Within HSE06+D3, C₄H₁₀N₂O₄ (#19) ((001)-plane biaxial strain: -0.5%) is found to have an electron band mass of 2.99 mₑ.

Within GFN1-xTB (tight binding), 4H-GeC (#186) is found to have an electron band mass of 0.35 mₑ.

Within vdW-DF2, Pd₅AgCu₃ (#119) (remark: doubtful: it includes the strain energy of another functional's geometry) is found to have an E_form of 0.2 eV per atom.

Within WC, GaFe₆Ge (#187) (-3% (0001) biaxial strain, out-of-plane dimension fixed) is found to have a magnetic moment of 1.5 μB per atom.

Within HSE06, Sc2CuAl3 (P3m1) is found to have a K_0 of 84 GPa.

Within PBEsol, MnAg₂SiS₄ (#121) (120° spin-spiral state) is found to have a mean NN distance of 2.263 Å.

Within vdW-DF-C09, 1T-HfS2 (P-3m1) (+2% uniaxial strain along [0001], other dimensions held) is found to have a calculated band-gap energy of 0.8 eV. Experiment gives unstrained HfS2 (P-3m1) a band gap of 1.96 eV.

Within vdW-DF-cx, NbTa₃N₅ (#8) is found to have an average DOS within approximately ±0.2 eV of the Fermi level of 0.185 states/eV per atom.

Within PBEsol, TlMg₂SbN₄ (#31) (at the lattice parameters of Mg₂InSbN₄) is found to have a calculated lowest direct bandgap of 0.754 eV.

LaFI₂ (#194) was studied in rev-vdW-DF2, where its V/N equals 31 A^3/atom.

SnH₃Br (#36) was studied in HSE06+BSE, where its binding energy of the lowest zero-momentum exciton equals 1.158 eV, its excitation energy of the lowest-lying bright excitonic state equals 4.074 eV and its RI at 589 nm (incl. excitons) equals 2.011.

Within SevenNet-l3i5 (machine-learned potential), CoCaGe (#129) (remark: doubtful: it relaxed to a cell whose proportions differ from the given one's by over 8%) is found to have a K_0 of 28 GPa.

Within HSE06, H₄SnNCl₃ (#146) is found to have a calculated lowest direct bandgap of 2.940 eV.

Within TASK, chalcopyrite GaCuTe₂ (#122) (under uniaxial strain of -1.5% in the [100] direction) is found to have an electron band mass of 0.11 mₑ.

MgGeAs2 (I-42d) was studied in AK13, where its electron band mass equals 0.22 mₑ.

CdHg3Se3Te (Amm2) (on the lattice of MgHg3Se3Te) was studied in r2SCAN, where its calculated band-gap energy equals 0.0 eV.

Within r2SCAN, Nb₂CuO₆ (#12) (remark: not the ground state) is found to have a maximum atom-resolved spin moment of 0.699 μB.

Ga₃Ti₅ (#65) was studied in PET-OMAD-S (machine-learned potential), where its softest optical mode frequency at q = 0 (negative if unstable) equals -34.75 cm⁻¹.

Mg2AgCl5 (Cmcm) was studied in vdW-DF2, where its calculated band-gap energy equals 2.7 eV.

SnBa₂OS₃ (#71) was studied in HSEsol, where its calculated lowest direct bandgap equals 1.536 eV.

Ca2MgTl4Al2 (P1) was studied in PBEsol, where its average DOS within approximately ±0.4 eV of the Fermi level equals 0.406 states/eV per atom and its relative energy E_rel (reference: C2/m ordering) equals 8.709 meV/atom.

LaTa2Fe3 (P4/mmm) (spins alternating (100) planes) was studied in BEEF-vdW, where its magnetic moment equals 0.0 μB per atom.

Within PBEsol, ZnAgSc₂ (#51) ((001)-plane biaxial strain: +0.5%) is found to have an average DOS within approximately ±0.2 eV of the Fermi level of 0.862 states/eV per atom, an energy difference ΔE with respect to the unstrained lattice of 0.461 meV/atom and a mean in-plane stress σ_∥ (positive = tensile) of 0.689 GPa.

Within mBJ, C10H12N4O5S (P1) is found to have a calculated lowest direct bandgap of 4.153 eV.

ZnSrO₂ (#123) was studied in PBEsol, where its K_0 equals 109 GPa.

ZnBeGe₂N₄ (#121) was studied in HSE06, where its V/N equals 10 A^3/atom.

NbNaS₂ (#187) ((0001)-plane biaxial strain: -2%) was studied in r2SCAN, where its V/N equals 17 A^3/atom. As measured, unstrained NbNaS2 (P63/mmc) has a volume of 17.81 Å³/atom (diffraction).

Within PBEsol+DMFT, Hg₂PdK₂Cl₈ (#12) is found to have a largest persistent d-electron local moment in the paramagnet of 0.025 μB and a max. instantaneous d moment of 0.807 μB.

Within HSE06, NaK₂SbO₄ (#82) (remark: doubtful: it relaxed to a cell whose proportions differ from the given one's by over 8%) is found to have an electron band mass of 0.49 mₑ.

Within r2SCAN, SrAsF (#63) is found to have a theoretical density of 4.831 g/cm^3, a mean NN distance of 2.466 Å, a cell parameter a of 4.208 Å, a cell length b of 13.89 Å, a length of lattice vector c of 4.270 Å and a ⟨d_NN⟩ (Sr site, 4-fold coordination) of 2.507 Å.

Within PBEsol+DMFT, IrCo₃Ti₄P₄ (#215) is found to have a calculated band-gap energy of 0.9 eV.

Within PBEsol+DMFT, Cu₃NbTi₄ (#123) is found to have a largest persistent d-electron local moment in the paramagnet of 0.638 μB, a max. instantaneous d moment of 1.773 μB and a m*/m_band of 1.448.